First-principles data

1. Hf3Sb (P63/mmc), (0001) surface, 7.7 Å film: DFT (PBE) surface energy 1.20 J/m2
2. α-quartz beryllium fluoride (P3_121, #152), (0001) slab, 12.2 Å film: r2SCAN meta-GGA surface energy 0.95 J/m2
3. trigonal TaWS2Se2 (P3m1, #156), neutral vacant Se site (Va_{Se}) (next to 3 Ta), 24-atom cell, from the pure elements: rVV10 defect formation energy 2.17 eV
4. Nb2S2TeSe, sheet: PET-MAD-S 1.6 (machine-learned potential) energy of mixing from NbSSe and NbSTe as such sheets 3.865 meV/atom
5. In4AsN3 (Pm-3m): DFT (PBEsol) volume 15.3 Å³/atom
6. orthorhombic Mg2SnS3 (Immm, #71): DFT (PBEsol) transverse speed of sound in a polycrystal 3.213 km/s, elastic Debye temperature 393.2 K
7. monoclinic W3Ge2Si4 (C2/m, #12), (001) slab, 9.0 Å film: MACE-MPA-0 (machine-learned potential) surface energy 2.56 J/m2
8. CdI2-type magnesium iodide (P-3m1, #164): PBE+D3(BJ) highest zone-centre vibration of the computed cell 266.6 cm⁻¹
9. hexagonal TiMoS2Se2 (P-6m2, #187), neutral vacant Se site (Va_{Se}), 24-atom cell, from the pure elements: DFT-LDA (remark: doubtful: it includes the strain energy of another functional's geometry) defect formation energy 3.33 eV
10. hexagonal VWSi (P-62m, #189): PET-OMat-S (machine-learned potential) energy of formation -0.28 eV/atom
11. AuCuSb (Pmm2), neutral Sb interstitial, 24-atom cell, from the pure elements: r2SCAN meta-GGA (remark: doubtful: it includes the strain energy of another functional's geometry) defect formation energy 3.27 eV
12. triclinic Ge6S2SeTe3 (P1, #1), As substituting for S (As_{S}) (site 1 of 2), 1 in 4: r2SCAN meta-GGA (remark: doubtful: it includes the strain energy of another functional's geometry) substitution energy 0.65 eV
13. rhombohedral PbSiC2 (R3m, #160), (11-20) slab, 3.4 Å film: DFT (PBE) calculated smallest direct gap 0.671 eV
14. hexagonal lanthana, (0001) slab, 6.0 Å film: HSE06@PBE electron affinity 1.31 eV; vs experimental value: La2O3 (P-3m1): electron affinity 1.9 eV
15. monoclinic Pd4GeSi (C2/m, #12), (100) slab, 9.9 Å film: DFT (PBEsol) surface energy 1.14 J/m2
16. WMoSi4 (C2/m), (100) surface, 8.1 Å film: RPBE work function 4.31 eV
17. monoclinic In2AlPAs2 (Cm, #8), (010) slab, 4.2 Å film: DFT-LDA (remark: doubtful: it includes the strain energy of another functional's geometry) surface energy 0.63 J/m2
18. chloromagnesite (magnesium chloride), ultrathin sheet, 2 layers: r2SCAN+D4 calculated smallest direct gap 6.861 eV; vs experimental value: bulk MgCl2 (R-3m): band gap 9.2 eV
19. cubic Na3AuO (Pm-3m, #221): DFT (PBEsol) volume 18.8 Å³/atom
20. trigonal In4GaAlN6 (P3m1, #156), S substituting for N (S_{N}) (site 4 of 6), 1 in 18: r2SCAN meta-GGA (remark: doubtful: it includes the strain energy of another functional's geometry) substitution energy 0.78 eV
21. B1 hafnium nitride, O substituting for N (O_{N}), 1 in 16: rev-vdW-DF2 density of states within about 0.4 eV of the Fermi level 0.302 states/eV per atom
22. trigonal Au2Cu (P-3m1, #164), (0001) slab, 6.6 Å film: EAM (force field) surface energy 1.17 J/m2
23. cubic Fe (iron) (Fm-3m, #225): PET-MAD-S 1.6 (machine-learned potential) volume 9.8 Å³/atom; vs experimental value: volume 11.58 Å³/atom (diffraction)
24. fcc lithium metal, (001) slab, 8.6 Å film: DFT-LDA work function 2.53 eV; vs experimental value: Li (Im-3m): work function 2.93 eV